{"formula": "ordered Cd0.5Zn0.5S(11-20) slab", "sg": "P3m1", "case": "slab thickness = 3.9 Å", "xc": "DFT (PBEsol)", "theoretical bandgap [eV]": 2.7}
{"formula": "MoPH(11-20) slab", "sg": "P-6m2", "case": "slab thickness = 7.6 Å", "xc": "DFT (PBE)", "theoretical bandgap [eV]": 0.0}
{"formula": "2H-SiC(10-10) slab", "sg": "P63mc", "case": "5.3-Å-thick slab passivated with hydrogen", "xc": "DFT (PBEsol)", "theoretical bandgap [eV]": 3.3, "observed": "bulk SiC (2H, P63mc): band gap = 3.2 eV"}
{"formula": "ZrTe5 (zirconium telluride)", "sg": "Cmcm", "case": "2D form, 1 layer thick", "xc": "DFT (r2SCAN)", "theoretical bandgap [eV]": 0.0, "observed": "ZrTe5 (Cmcm): band gap = 0.08 eV (monolayer, 2D topological insulator gap, at surface step edge)"}
{"formula": "MgTaNbO6 (magnesium tantalum niobium oxide)", "sg": "P-421m", "case": "(1 0 0) face, slab thickness = 9.5 Å", "xc": "hybrid DFT (HSE06)", "theoretical bandgap [eV]": 4.4}
{"formula": "Pd4Te5Se3", "sg": "R3", "xc": "DFT (r2SCAN)", "theoretical bandgap [eV]": 0.0}
{"formula": "WNbO4 (tungsten niobium oxide)", "sg": "Cmmm", "case": "(0 1 0) face, slab thickness = 14.1 Å", "xc": "DFT (PBEsol)", "theoretical bandgap [eV]": 0.0}
{"formula": "ordered Mg0.25Zn0.75O(0 1 0) slab", "sg": "Cm", "case": "slab thickness = 6.5 Å", "xc": "PBE0@PBE", "theoretical bandgap [eV]": 4.3, "observed": "Mg0.25Zn0.75O (alloy, wurtzite, P63mc): band gap = 3.8 eV (film, 300 K, optical absorption)"}
{"formula": "TiMoTe4 (titanium molybdenum telluride)", "sg": "Pmn21", "case": "2D form, 1 layer thick", "xc": "r2SCAN+D3(BJ)", "theoretical bandgap [eV]": 0.0}
{"formula": "Sb2Se3", "sg": "Pnma", "case": "sheet, 1 layer", "xc": "HSE06@PBE", "theoretical bandgap [eV]": 1.3, "observed": "bulk Sb2Se3 (orthorhombic, Pnma): band gap = 1.2 eV (0 K, approximate)"}
{"formula": "Al3Ga3As2PSb3(10-10) slab", "sg": "P31m", "case": "slab thickness = 18.8 Å", "xc": "HSE06@PBE", "theoretical bandgap [eV]": 1.0}
{"formula": "Mg2Ag", "case": "(001) film, about 10 Å thick, with Zn for the outermost Mg", "xc": "DFT (r2SCAN)", "theoretical bandgap [eV]": 0.0}
{"formula": "SnMg4Si3N8", "sg": "R3m", "xc": "DFT (PBE)", "theoretical bandgap [eV]": 0.9}
{"formula": "zincblende Si0.5Ge0.5(1 1 0) slab", "sg": "F-43m", "case": "9.8-Å-thick slab passivated with hydrogen", "xc": "DFT (PBEsol)", "theoretical bandgap [eV]": 1.0, "observed": "Si0.5Ge0.5 (alloy, amorphous): optical gap = 1.43 eV (film, hydrogenated a-Si,Ge:H, about 50 at.% Ge, magnetron sputtered, Tauc plot)"}
{"formula": "monoclinic ZrO2(0 1 0) slab", "sg": "P21/c", "case": "slab thickness = 10.4 Å", "xc": "DFT (PBEsol)", "theoretical bandgap [eV]": 2.1, "observed": "bulk ZrO2 (P21/c): band gap = 5.5 eV"}
{"formula": "Sr4TeS3", "sg": "Pm-3m", "xc": "DFT (r2SCAN)", "theoretical bandgap [eV]": 2.6}